Simulation summary

HSE gives Cs2F6RbY in C2/c a theoretical band-gap energy of 8.16 eV.
DD-RSH-CAM with spin-orbit coupling predicts that Ba2O6SnZr in Fm-3m has a theoretical band-gap energy of 7.55 eV. As measured, BaZr0.5Sn0.5O3 (alloy, Pm-3m) has a band gap of 4.2 eV (UV-vis diffuse reflectance at room temperature).
r²SCAN predicts that BSi2V6 in P-62m has a theoretical band-gap energy of 0.00 eV.
GGA-PBE predicts that Ni3Sc12Zn4 in R3 has a theoretical band-gap energy of 0.00 eV.
r²SCAN predicts that LaCm3O6 in C2/m has a theoretical band-gap energy of 3.06 eV.
HSE predicts that CsCdI3 (cesium cadmium triiodide) in R-3m has a theoretical band-gap energy of 1.60 eV.
HSE predicts that GeScSe3 in R-3 has a theoretical band-gap energy of 1.86 eV.
r2SCANh predicts that cubic rubidium niobate has a theoretical band-gap energy of 2.62 eV.
r²SCAN gives AlTaO4 (aluminum tantalate) in C2/m a theoretical band-gap energy of 4.67 eV.
r²SCAN predicts that BiO6V2 in C2/m has a theoretical band-gap energy of 0.33 eV.
GW (G₀W₀@HSE06) gives Cl4RbTl in I41/a (start: HSE06) a theoretical band-gap energy of 5.61 eV.
DD-RSH-CAM with spin-orbit coupling predicts that RbSnBr3 (rubidium tin bromide) in Pnma has a theoretical band-gap energy of 1.87 eV.